Calculated properties

In₂O₈TaV [Amm2] by DFT (PBEsol) (remark: doubtful: it includes the strain energy of another functional's geometry) -> ΔHf -2.12 eV atom⁻¹
ordered Hf₀.₅Zr₀.₅N [C2/m] by r2SCAN meta-GGA (remark: doubtful: it includes the strain energy of another functional's geometry) -> ΔHf -1.92 eV atom⁻¹
Sn2SSe [Pmc21] by DFT (PBE) (remark: doubtful: it includes the strain energy of another functional's geometry) -> ΔHf -0.42 eV atom⁻¹
Ga₂Y [P6/mmm] by PET-OMAD-S (machine-learned potential) -> ΔHf -0.71 eV atom⁻¹ [experiment: formation enthalpy -204.3 kJ/mol (powder, high-temperature direct synthesis calorimetry)]
GaIn₂S₄ [P3m1] by PBEsol+D3(BJ) (remark: doubtful: it includes the strain energy of another functional's geometry) -> ΔHf -0.58 eV atom⁻¹
ordered TiW₀.₅Mo₀.₅Si₂ [Pmm2] by LAK (remark: doubtful: it includes the strain energy of another functional's geometry) -> ΔHf -0.23 eV atom⁻¹
FeSi-type AuBe by DFT (PBEsol) -> ΔHf -0.21 eV atom⁻¹
GaIn₂Se₃ [Cm] by PET-OMat-S+D3(BJ) (machine-learned potential) -> ΔHf -0.50 eV atom⁻¹
GePdPt [P6̄2m] by MS2 (remark: doubtful: it includes the strain energy of another functional's geometry) -> ΔHf -0.55 eV atom⁻¹
AlBGa₂NP₃ [Pm] by DFT (PBEsol) -> ΔHf -0.39 eV atom⁻¹
PaPt₃ [P6₃/mmc] by r2SCAN+SOC (remark: doubtful: it includes the strain energy of another functional's geometry) -> ΔHf -1.08 eV atom⁻¹
Se₄SnTi [P2₁/m], 2D form, 1L by r2SCAN+rVV10 (remark: doubtful: it includes the strain energy of another functional's geometry) -> ΔHf -0.77 eV atom⁻¹